cubic aluminum antimonide [F-43m, #216] was studied in AM05, where its calculated widest gap near the Fermi level equals 1.222 eV and its calculated gap between filled and empty levels equals 1.222 eV. When it is measured, the band gap is 1.6 eV (300 K).
Within DFT (PBE), wurtzite cadmium oxide (-1% biaxial strain in the (0001) plane) is found to have a calculated widest gap near the Fermi level of 0.232 eV and a calculated gap between filled and empty levels of 0.000 eV. In experiments on unstrained CdO (phase not stated), the optical gap is 2.1 eV (table mostly from optical gaps).
Within revPBE, an Au_Zn center in rhombohedral ordered Cd0.5Zn0.5S [R3m, #160] (sublattice concentration 1/7) (remark: doubtful: the moment doesn't fit the electron count, so bands are partly filled on this k-mesh) is found to have a calculated widest gap near the Fermi level of 1.431 eV and a calculated gap between filled and empty levels of 0.000 eV.
Within DFT (PBE), H substituting for O in rutile SnO2 [P42/mnm] (1 in 16) is found to have a calculated widest gap near the Fermi level of 1.375 eV and a calculated gap between filled and empty levels of 0.000 eV. As measured, undoped SnO2 (rutile, P42/mnm) has a band gap of 3.59 eV (direct forbidden).
triclinic AlGaInAs3 [P1, #1] was studied in revPBE, where its calculated widest gap near the Fermi level equals 0.283 eV and its calculated gap between filled and empty levels equals 0.283 eV.
Within HSEsol, orthorhombic Sn3HfO8 [Cmmm, #65] is found to have a calculated widest gap near the Fermi level of 3.215 eV and a calculated gap between filled and empty levels of 3.215 eV.
A V_H^{0} center (site 2 of 2) in trigonal Mg3H4O5 [P-3m1, #164] (48 atoms per supercell) was studied in PBE+D3(BJ) (remark: doubtful: the moment doesn't fit the electron count, so bands are partly filled on this k-mesh), where its calculated widest gap near the Fermi level equals 4.143 eV and its calculated gap between filled and empty levels equals 0.000 eV.
Se substituting for P in wurtzite InP [P63mc] (1 in 18) was studied in PBE+D3(BJ), where its calculated widest gap near the Fermi level equals 0.601 eV and its calculated gap between filled and empty levels equals 0.000 eV. In the lab, InP (P63mc) shows a band gap of 1.42 eV (nanostructure, 300 K, photoluminescence).
Within DFT (r2SCAN), a N_O center (site 4 of 4) in orthorhombic zinc metasilicate [Imm2, #44] (x_N = 5.56%) is found to have a calculated widest gap near the Fermi level of 1.685 eV and a calculated gap between filled and empty levels of 1.264 eV.
A Sn_In center (next to 2 As, 1 P and 1 Sb) in trigonal In6SbAs2P3 [P31m, #157] (sublattice concentration 1/18) was studied in DFT (r2SCAN), where its calculated widest gap near the Fermi level equals 0.242 eV and its calculated gap between filled and empty levels equals 0.000 eV.
A neutral S vacancy (site 5 of 5) in W2Mo2S5Se3 [P3m1] (36-atom cell) was studied in PBE0@PBE, where its calculated widest gap near the Fermi level equals 1.527 eV and its calculated gap between filled and empty levels equals 1.527 eV.
A Cd_In center (site 1 of 3) in rhombohedral ordered In0.75Ga0.25P [R3m, #160] (sublattice concentration 1/12) was studied in DFT (LDA), where its calculated widest gap near the Fermi level equals 0.237 eV and its calculated gap between filled and empty levels equals 0.000 eV. Experimentally, In0.75Ga0.25P (P63mc) has a band gap of 1.6 eV (nanostructure, 10 K, photoluminescence assigned to band-to-band emission).
Within DFT (r2SCAN), a neutral In vacancy in chalcopyrite CuInSe2 [I-42d] (32-atom cell) is found to have a calculated widest gap near the Fermi level of 0.239 eV and a calculated gap between filled and empty levels of 0.000 eV. Experiment gives undoped CuInSe2 (chalcopyrite, I-42d) a band gap of 1.01 eV (300 K).
A neutral N vacancy (next to 3 Si) in ZrSi5N8 [I-4] (28-atom cell) was studied in AM05, where its calculated widest gap near the Fermi level equals 1.210 eV and its calculated gap between filled and empty levels equals 0.076 eV.
orthorhombic zinc monoarsenide [Pbca, #61] was studied in DFT (PBE), where its calculated widest gap near the Fermi level equals 0.333 eV and its calculated gap between filled and empty levels equals 0.333 eV. When it is measured, the band gap is 0.9 eV (diffuse reflectance).
tetragonal strontium tungstate was studied in HSEsol, where its calculated widest gap near the Fermi level equals 5.899 eV and its calculated gap between filled and empty levels equals 5.899 eV.
I substituting for S in GeSb2STe3 [R3m] (1 in 4) was studied in DFT (LDA), where its calculated widest gap near the Fermi level equals 0.258 eV and its calculated gap between filled and empty levels equals 0.000 eV.
An As_Sb center in monoclinic antimony pentoxide [C2/c, #15] (sublattice concentration 1/8) was studied in HSE06@PBE, where its calculated widest gap near the Fermi level equals 2.234 eV and its calculated gap between filled and empty levels equals 2.234 eV. Experiment gives Sb2O5 (phase not stated) a band gap of 3.0 eV (anodic passive film on the metal).
A Bi_Cd center (site 8 of 8) in monoclinic ordered CdS0.625Se0.375 [Pm, #6] (sublattice concentration 1/16) was studied in DFT (PBEsol), where its calculated widest gap near the Fermi level equals 0.941 eV and its calculated gap between filled and empty levels equals 0.000 eV.
Within PBE0, monoclinic AlScY2N4 [P2/m, #10] is found to have a calculated widest gap near the Fermi level of 2.003 eV and a calculated gap between filled and empty levels of 2.003 eV.
A Ge_P center in monoclinic TiPN3 [C2/c, #15] (sublattice concentration 1/8) was studied in DFT (PBEsol) (remark: doubtful: the cells may differ in a second way, such as a distortion that only some of them made, so their differences needn't come from the stated change), where its calculated widest gap near the Fermi level equals 0.679 eV.
monoclinic Nb8HfN9 [C2, #5] (intermediate pair) was studied in DFT (r2SCAN), where its calculated widest gap near the Fermi level equals 0.523 eV and its calculated gap between filled and empty levels equals 0.000 eV.
Within HSE06@PBE, a neutral Si-on-Ge antisite (site 3 of 6) in Ge3Si4 [Cm] (42-atom cell) is found to have a calculated widest gap near the Fermi level of 0.956 eV and a calculated gap between filled and empty levels of 0.956 eV.
scheelite-type ZnCaF4 was studied in hybrid DFT (HSE06), where its calculated widest gap near the Fermi level equals 7.450 eV and its calculated gap between filled and empty levels equals 7.450 eV.